Ta₄Al₃ (#191) | r²SCAN | bulk modulus K: 183 GPa
Ba7W4O19 (C2/m) | HSE | calculated band-gap energy: 4.32 eV
Ba₂BiInS₅ (#36) | r2SCAN, static, by perturbation theory | maximum static SHG coefficient for parallel polarizations: 6.02 pm/V | powder-averaged static SHG coefficient: 4.41 pm/V
Mn₅GeB₂ (#140) | r²SCAN | shear modulus G: 111 GPa | modulus of elasticity in tension: 257 GPa
(10-12)-oriented La₃ZnRhS₇ surface (#173) | r²SCAN (remark: may be polar) | γ_surf: 0.80 J/m²
ScSbSe2 (R-3m) | r2SCAN+rVV10 | calculated band-gap energy: 0.00 eV
Bi₂SeS₂ (#62), temperature: 300 | Boltzmann equation in r2SCAN+rVV10 | r2SCAN BTE lattice thermal conductivity at room temperature, averaged over x, y and z: 1.21 W/m-K | mean phonon Γ/ω at room temperature (r2SCAN BTE): 4.06 % | Wigner coherence term as a fraction of the total lattice thermal conductivity at room temperature (r2SCAN, Boltzmann transport): 14.83 %; vs experiment: thermal conductivity 0.72 W/(m K) (polycrystal, 98% dense, 295 K, less the electrons' part, laser flash)
Ca₂RuO₄ (#14) | r2SCAN, Reuss's bound at 300 K | r2SCAN Reuss-averaged bulk modulus at room temperature: 130.0 GPa
(213)-oriented PtZn₃ surface (#139) | r²SCAN | work function: 4.47 eV
Zr₄Co₂In₅ (#10) | GGA-PBEsol | calculated band-gap energy: 0.00 eV
CuCd₂GaSe₂S₂ (#8) | Boltzmann equation in r2SCAN+rVV10 | Wigner coherence term as a fraction of the total lattice thermal conductivity at room temperature (r2SCAN, Boltzmann transport): 8.90 % | mean phonon Γ/ω at room temperature (r2SCAN BTE): 6.44 %
sulvanite-type Cu₃NbSe₄ | AMSET without the carriers' screening of phonons (r2SCAN's bands fitted to HSE06's, with spin-orbit coupling) | POP share of the total hole scattering rate at 600 K (pure crystal): 89 % | ratio of the maximum p-type power factor along the best axis to the worst-axis power factor at the same carrier concentration (AMSET, 600 K): 1.0 | maximum p-type power factor along the best axis at 600 K from AMSET: 31.8 μW/(cm K²) | electrical conductivity σ computed with AMSET for 10¹⁹ cm⁻³ hole doping at 600 K: 80 S/cm | AMSET-calculated mobility at 600 K for a hole concentration of 10¹⁹ cm⁻³: 50 cm²/Vs
CuBC₄N₄ (#215) | DD-RSH-CAM with spin-orbit coupling | calculated band-gap energy: 7.34 eV
ThFe₂Si₂ (#139) | r2SCAN+rVV10 | calculated density: 8.33 g/cm3 | energy relative to competing phases: -37 meV/atom | E_coh per atom: 5.72 eV/atom | DOS at the Fermi level: 0.53 per eV per atom
AgInGeS₄ (#82) | r2SCAN+rVV10 | ΔHf: -0.50 eV/atom
orthorhombic ZnSiN2 (Pna21) | r²SCAN | shear modulus G: 127 GPa | modulus of elasticity in tension: 318 GPa
In₂HfS₃ (#11) | r²SCAN | calculated density: 5.50 g/cm3 | E_coh per atom: 4.45 eV/atom
Ni₂CoSe₄ (#8) | r2SCAN+rVV10 | bulk modulus K: 88 GPa
CuIr2Te4 (Fd-3m) | r2SCAN, with independent particles | imaginary part of the film's refractive index at 365 nm: 2.03 | real part of the film's complex refractive index at 365 nm: 2.41
InGeTe (#166) | vdW-DF-cx | volume per atom: 30.8 Å³/atom
(100)-oriented Zr₈O₃N surface (#12) | r²SCAN | γ_surf: 1.81 J/m²
layered perovskite Sr₂TiO₄ | Boltzmann equation in r2SCAN | wave-like tunneling fraction of the lattice thermal conductivity at room temperature calculated with r2SCAN: 8.27 % | κL anisotropy (max/min) at room temperature from the r²SCAN phonon BTE: 1.31 | lattice contribution to the thermal conductivity along the least conducting axis at room temperature, calculated by solving the BTE with the r²SCAN functional: 4.99 W/m-K | mean fractional phonon linewidth ⟨Γ/ω⟩ at room temperature from r²SCAN: 3.6 % | r2SCAN BTE lattice thermal conductivity at room temperature, averaged over x, y and z: 6.03 W/m-K; vs experiment: Sr2TiO4 (I4/mmm): thermal conductivity 2.9 W/(m K) (film, 200 nm, along c, 295 K, time-domain thermoreflectance)
MgCd₂Te₃ (#9), gap: G0W0, wavelength: 248, thickness: 500 | r²SCAN | calculated Kane energy at the minimum direct band gap: 11.62 eV
NbMo6 (R-3m), (10-10) surface | r²SCAN | work function: 3.95 eV
YAu₂Al (#194) | r²SCAN | ΔHf: -0.82 eV/atom
(530)-oriented ordered Cd₀.₈Zn₀.₂O surface (#36) | r²SCAN (remark: perhaps lowered by a distortion) | γ_surf: 0.93 J/m²
Sc₄ZnS₂ (#139) | r²SCAN | calculated density: 3.75 g/cm3 | energy relative to competing phases: 56 meV/atom | E_coh per atom: 4.65 eV/atom | DOS at the Fermi level: 0.47 per eV per atom
Fe4Zn (R-3m), (20-25) surface | r²SCAN | work function: 3.77 eV
hexagonal CaAl₂O₄ | r²SCAN | phonon MFP at 50% of cumulative κL at room temperature from the Boltzmann transport equation with r2SCAN: 17.5 nm | r2SCAN-BTE orientationally averaged lattice thermal conductivity at room temperature in the isotopically pure limit: 2.51 W/m-K | 4ph scattering rate Γ_4ph normalised by the total rate for heat-carrying modes at room temperature (BTE with r2SCAN force constants): 14.9 %
ScInTe₃ (#36) | HSE06+D3 | ΔHf: -0.89 eV/atom
Cs5K4Au (I4/m) | r²SCAN | volume per atom: 94.7 Å³/atom
(150)-oriented La₂InO surface (#63) | r²SCAN | work function: 2.88 eV